{"formula": "tiemannite (HgSe)", "case": "neutral Hg antisite on the Se site, 32-atom supercell, Hg-rich conditions", "xc": "DFT-PBEsol", "formation enthalpy [eV]": 1.49}
{"formula": "NiSe2", "sg": "Pa-3, No. 205", "case": "P incorporated on the Se sublattice, 1 out of 16", "xc": "DFT-PBE", "remark": "doubtful: it includes the strain energy of another functional's geometry", "substitution energy [eV]": -0.07}
{"formula": "zinc-blende ZnSe (110) surface", "sg": "F-43m, No. 216", "case": "6.0 Å slab", "xc": "DFT-PBEsol", "E_surf [J/m^2]": 0.44, "experiment": "surface energy 0.6 J/m² ((110) face, fracture energy, fracture experiments)"}
{"formula": "PbGeSSe (100) surface", "sg": "Pmn2_1, No. 31", "case": "8.0 Å slab", "xc": "PET-OMat-S (machine-learned potential)", "E_surf [J/m^2]": 0.18}
{"formula": "FeCoMnNi (110) surface", "sg": "P4mm, No. 99", "case": "6.1 Å slab", "xc": "MEAM (force field)", "E_surf [J/m^2]": 1.79}
{"formula": "Li4AuCuSb2 (11-20) surface", "sg": "R3m, No. 160", "case": "11.3 Å slab", "xc": "optB88-vdW", "electron affinity χ [eV]": 3.60}
{"formula": "HfTi2", "sg": "C2/m, No. 12", "xc": "DFT-PBEsol", "minimum nearest-neighbour distance [angstrom]": 2.852}
{"formula": "Cd2SnO4 (010) surface", "sg": "Pbam, No. 55", "case": "10.0 Å slab", "xc": "SevenNet-l3i5 (machine-learned potential)", "E_surf [J/m^2]": 0.76}
{"formula": "WMo3Se4Te4", "sg": "P3m1, No. 156", "case": "Bi incorporated on the Te sublattice (site 1 of 4), 1 out of 16", "xc": "optB88-vdW", "remark": "doubtful: it includes the strain energy of another functional's geometry", "substitution energy [eV]": 1.33}
{"formula": "FeSi-type AuBe (001) surface", "case": "7.0 Å slab", "xc": "DFT-r2SCAN", "⟨dNN⟩ [angstrom]": 2.362, "film thickness (nucleus to nucleus) [angstrom]": 5.327, "minimum nearest-neighbour distance [angstrom]": 2.336}
{"formula": "Lu2Sc3N5", "sg": "Immm, No. 71", "xc": "DFT-PBE", "enthalpy of formation [eV/atom]": -1.91}
{"formula": "SnPbZr6O8F12", "sg": "F-43m, No. 216", "xc": "SevenNet-0 (machine-learned potential)", "polycrystalline transverse sound velocity [km/s]": 3.225, "elastic-constant Debye temperature TD [K]": 467.8}
{"formula": "HAlSe2", "sg": "Pnma", "case": "neutral H vacancy, 32-atom cell, from the pure elements", "xc": "PBE+D3(BJ)", "remark": "doubtful: it includes the strain energy of another functional's geometry", "formation enthalpy [eV]": 0.87}
{"formula": "MnS", "sg": "R-3m, No. 166", "case": "neutral missing Mn atom, periodic cell with 28 atoms", "xc": "DFT-PBEsol", "remark": "doubtful: the moment doesn't fit the electron count, so bands are partly filled on this k-mesh", "total spin magnetic moment of the cell [Bohr magnetons]": 4.165, "maximum local spin moment [Bohr magnetons]": 4.015}
{"formula": "PbBi2Te4", "case": "sheet", "xc": "DFT-HSE06", "valence band maximum below the vacuum level [eV]": 5.83}
{"formula": "NbSe2", "case": "neutral missing Se atom in a sheet, periodic cell with 36 atoms", "xc": "DFT-PBEsol", "thickness excluding van der Waals radii [angstrom]": 3.683, "average outward movement of the atoms coordinating the defect site [angstrom]": 0.416, "displacement d_max of the most displaced host atom [angstrom]": 0.447}
{"formula": "Sn2S3Se", "sg": "P3m1, No. 156", "case": "Ga incorporated on the Sn sublattice (site 4 of 4), 1 out of 12", "xc": "PBE+D3(BJ)", "calculated largest Eg near the Fermi energy [eV]": 0.435, "calculated gap between the highest occupied and lowest unoccupied levels [eV]": 0.000}
{"formula": "InGa3PAs3", "sg": "Pm, No. 6", "xc": "PBE+D3", "V/N [Å^3/atom]": 24.1}
{"formula": "W3Ge2Si4", "sg": "I4/mmm, No. 139", "case": "Al incorporated on the Ge sublattice, 25% Al substitution", "xc": "r2SCAN+rVV10", "remark": "doubtful", "density of states within about 0.4 eV of the Fermi energy [states/eV per atom]": 0.195}
{"formula": "GaAl3B2P6", "sg": "Cm", "xc": "DFT-PBE", "calculated VBM–CBM gap [eV]": 0.71}
{"formula": "rh-In2O3 (0001) surface", "case": "7.3 Å slab", "xc": "DFT-PBEsol", "E_surf [J/m^2]": 1.13}
{"formula": "InAl2P3", "sg": "Imm2", "case": "(010) surface, 5.9 Å film", "xc": "DFT-PBEsol", "⟨dNN⟩ [angstrom]": 2.379, "film thickness (nucleus to nucleus) [angstrom]": 4.545, "minimum nearest-neighbour distance [angstrom]": 2.345}
{"formula": "CuSnO2", "sg": "P4mm, No. 99", "case": "sheet, 1-layer-thick film", "xc": "rev-vdW-DF2", "density of states within about 0.2 eV of the Fermi energy [states/eV per atom]": 0.244}
{"formula": "CaMn2O4", "sg": "Fddd, No. 70", "case": "Co incorporated on the Mn sublattice, 1 out of 8", "xc": "DFT-PBE", "lattice parameter a [angstrom]": 6.850, "lattice constant b [angstrom]": 9.071, "lattice constant c [angstrom]": 10.92, "average bond length at the dopant site (4 nearest neighbors) [angstrom]": 1.903, "per-atom volume change ΔV/V0 [%]": -0.250}
{"formula": "MnFeNi2 (110) surface", "sg": "Pmmm, No. 47", "case": "8.3 Å slab", "xc": "DFT-PBE", "net spin moment [Bohr magnetons per atom]": 1.97}
{"formula": "GeSb2S2Te2", "sg": "R3m, No. 160", "case": "sheet, 2L", "xc": "r2SCAN+rVV10", "remark": "doubtful", "electron affinity χ [eV]": 5.73}
{"formula": "TaNbN2", "sg": "Pm, No. 6", "xc": "DFT-PBE", "density of states within about 0.4 eV of the Fermi energy [states/eV per atom]": 0.090}
{"formula": "Cu3NF3", "sg": "Pm-3m", "case": "Si substituting for N, 1 in 4", "xc": "DFT-PBEsol", "remark": "doubtful: the average over energy may be far from the value at the Fermi level itself, and can even change the other way", "density of states within about 0.4 eV of the Fermi energy [states/eV per atom]": 0.587}
{"formula": "Ge2SiC (11-20) surface", "sg": "P3m1, No. 156", "case": "5.2 Å slab", "xc": "DFT-PBE", "remark": "doubtful: it includes the strain energy of another functional's geometry", "E_surf [J/m^2]": 0.54}
{"formula": "Co2GeSi (001) surface", "sg": "P2_1, No. 4", "case": "9.1 Å slab", "xc": "DFT-PBEsol", "work function φ [eV]": 4.41}
{"formula": "Ga2NP", "sg": "R3m", "case": "(11-20) surface, 7.0 Å film", "xc": "PBE+D4", "remark": "doubtful: it includes the strain energy of another functional's geometry", "E_surf [J/m^2]": 0.81}
{"formula": "MgAg", "sg": "R-3m", "xc": "DFT-PBE", "V/N [Å^3/atom]": 18.5, "experiment": "MgAg (Pm-3m): volume 17.64 Å³/atom (diffraction)"}